DFT results

InF3 [R-3c], (11-20) surface, 13.5 Å film by GGA-PBEsol -> calculated lowest direct band-gap energy E_dir 2.857 eV [measured: bulk InF3 (R-3c): band gap 8.2 eV]
cubic LiMg2Ag(110) slab [Fm-3m], t_film = 11.8 Å by GGA-PBEsol -> workfunction 3.93 eV
orthorhombic Fe2AlB2 [Cmmm] by GGA-PBEsol -> density of states within about 0.2 eV of the Fermi energy 0.477 states/eV per atom, electron spin polarization in an energy window around EF -12.04 %, maximum local spin moment 1.249 μB [measured: ordered moment 1.3 μB (for Fe, 8 K, neutron powder diffraction)]
hexagonal WMoTe4 [P-6m2], neutral vacancy on the W sublattice (VW), 24-atom simulation cell, with respect to the elemental phases by rev-vdW-DF2 -> defect formation enthalpy ΔHf 2.37 eV
orthorhombic HfSi5C4Ge2 [Pmm2], substitutional N impurity at the C site (NC) (site 1 of 4), with 25% nitrogen by GGA-PBE -> density of states within about 0.4 eV of the Fermi energy 0.262 states/eV per atom
tetragonal YInV2O8 [I-4] by GGA-PBE (remark: doubtful: it includes the strain energy of another functional's geometry) -> alloy formation enthalpy from the I41/a parent compounds YVO4 and InVO4 5.380 meV per atom
ferroelectric lithium tantalate, substitutional Mn impurity at the Li site (MnLi), 1 out of 8 by GGA-PBE (remark: doubtful: the moment doesn't fit the electron count, so bands are partly filled on this k-mesh) -> total spin moment per cell 4.823 μB, maximum local spin moment 4.374 μB
sphalerite-type cadmium selenide(110) slab, t_film = 12.9 Å by PBE0@PBE -> valence band maximum below the vacuum level 6.61 eV [measured: CdSe (phase not stated): ionisation energy 6.62 eV (single crystal, (110) face, 1x1 surface)]